Computed values

tetragonal Ag5Sc4Zr (space group P4/mmm, No. 123) | r2SCAN | cell length a: 3.371 Å | unit cell dimension c: 17.55 Å | mass density: 6.747 g/cm3 | average nearest-neighbor distance: 2.949 Å | shortest interatomic distance d_min: 2.929 Å
rhombohedral BaMgO8S2 (space group R-3, No. 148), S-site Te (Te_S), on 1 of 8 sublattice sites | r2SCAN | cell length a: 4.942 Å | unit cell dimension c: 22.17 Å | average distance from the dopant site to its 4 nearest neighbors: 1.812 Å | per-atom volume change ΔV/V_0: 2.535 %
trigonal Al3Ge2Sc3Zn (space group P31m, No. 157) | r2SCAN | cell length a: 6.801 Å | unit cell dimension c: 3.944 Å
YZnSbO (space group P4/nmm) | r2SCAN | cell length a: 4.070 Å | unit cell dimension c: 9.435 Å | mass density: 6.205 g/cm3 | average nearest-neighbor distance: 2.489 Å | shortest interatomic distance d_min: 2.278 Å
FeAl3 (space group P42/mnm) | HSE06 | cell length a: 6.203 Å | unit cell dimension c: 6.262 Å | mass density: 3.771 g/cm3 | average nearest-neighbor distance: 2.342 Å | avg. distance from Fe to its 9 NNs: 2.424 Å; vs lab value: FeAl3 (C2/m): density = 3.896 g/cm³
M'-lutetium orthotantalate (space group P2/c, No. 13), Ta-site Au (Au_Ta), on 1 of 4 sublattice sites | r2SCAN | cell length a: 5.034 Å | lattice parameter b: 5.547 Å | unit cell dimension c: 5.287 Å | average distance from the dopant site to its 6 nearest neighbors: 2.013 Å | per-atom volume change ΔV/V_0: 2.382 %
orthorhombic Ba2CuZn (space group Amm2, No. 38) | r2SCAN | cell length a: 4.625 Å | lattice parameter b: 4.781 Å | unit cell dimension c: 12.38 Å | mass density: 4.895 g/cm3 | average nearest-neighbor distance: 2.949 Å | shortest interatomic distance d_min: 2.578 Å
hexagonal Al3Mg3RhSi2 (space group P-62m, No. 189) | r2SCAN | cell length a: 6.660 Å | unit cell dimension c: 3.970 Å | mass density: 3.408 g/cm3 | average nearest-neighbor distance: 2.612 Å | shortest interatomic distance d_min: 2.567 Å
orthorhombic Cd3HgSe4 (space group Pmn2_1, No. 31) | r2SCAN | cell length a: 8.693 Å | lattice parameter b: 7.528 Å | unit cell dimension c: 7.100 Å
orthorhombic La2NiO4 (space group Cmce, No. 64) | PBEsol | cell length a: 5.297 Å | lattice parameter b: 12.80 Å | unit cell dimension c: 5.346 Å; vs lab value: a = 5.432, b = 12.488, c = 5.528 Å (diffraction, on the paper's own axes)
Ni3In (space group I4/mmm) | PBEsol | cell length a: 3.766 Å | unit cell dimension c: 7.034 Å | mass density: 9.685 g/cm3 | average nearest-neighbor distance: 2.576 Å | shortest interatomic distance d_min: 2.576 Å
TiMnRh2 (space group P4/mmm) | r2SCAN | cell length a: 3.094 Å | unit cell dimension c: 6.044 Å